C10H6CrO5 (P-1): theory against experiment

Volume
- calculated, r2SCAN+rVV10: 10.61 Å³/atom
- measured: 11.36 Å³/atom (208 K, diffraction)